Rb [Im-3m], at 6 GPa by PBEsol → V/N 45.0 Å³/atom [experiment: Rb (Im-3m) at ambient pressure: volume 88.56 Å³/atom (90 K, diffraction)]
TaNbRu2Sb2 (tantalum niobium ruthenium antimonide) [P-4m2] by PET-OMAD-S (machine-learned potential) → V/N 19.1 Å³/atom